First-principles data

We ran r²SCAN on the (131) surface of HfGaGe in Cmcm and found that its surface energy γ is 1.4 J m⁻².
When monoclinic Ca2RuGe2 in No. 12 is calculated with r²SCAN, the ΔEf is -0.6 eV per atom.
When cubic Sc16Cu32Ga15P in No. 229 is calculated with r²SCAN, the ΔEf is -0.4 eV per atom.
We ran TASK on orthorhombic Ca2HfO4 in No. 61 and found that its calculated Eg,dir^TASK − Eg,fund^TASK is 0.12 eV.
When trigonal Ti4In2CN in No. 164 is calculated with r²SCAN, the calculated energy gap is 0.0 eV.
When In31SiN32 in Pm-3m is calculated with r2SCANh, the calculated energy gap is 0.0 eV.
We ran r²SCAN on MnFeGa2 in P4/mmm and found that its shear modulus μ is 65 GPa and its Young's modulus (Y) is 165 GPa.
When orthorhombic ordered Mg0.8Cd0.2Se in No. 36 is calculated with HSE06, the calculated energy gap is 3.1 eV.
When monoclinic HfMoSb4 in No. 8 is calculated with r2SCAN+rVV10, the shear modulus μ is 70 GPa and the Young's modulus (Y) is 170 GPa.
In the lab, Ba2NiWO6 (Fm-3m) shows a band gap of 3.2 eV (powder, UV-visible diffuse reflectance). When Ba2NiWO6 in Fm-3m is calculated with r2SCAN+U+rVV10, the calculated minimum direct band gap is 3.71 eV and the calculated electronic band gap Eg with SOC included is 3.54 eV.
We ran G0W0 with spin-orbit coupling on tetragonal Cd3BeTe4 in No. 121 and found that its calculated energy gap is 2.1 eV.
When the trigonal TiTaN (01-11) surface in No. 156 is calculated with r²SCAN, the Ead (intact H2O, r2SCAN) is -0.81 eV.
We ran r²SCAN on tetragonal CuInSnSe4 in No. 82 and found that its K0 is 33 GPa.
When monoclinic Cu16Fe8SbSi7Se32 in No. 5 is calculated with r²SCAN, the shear modulus μ is 24 GPa and the Young's modulus (Y) is 65 GPa.
When the orthorhombic V2Al5Ge5 (011) surface in No. 63 is calculated with PBEsol, the surface energy γ is 1.2 J m⁻².
When a neutral Fe vacancy in tetragonal Fe4Si in No. 87 is calculated with r²SCAN, the total magnetic moment difference (cell with one vacancy minus perfect cell) is -2.65 μB.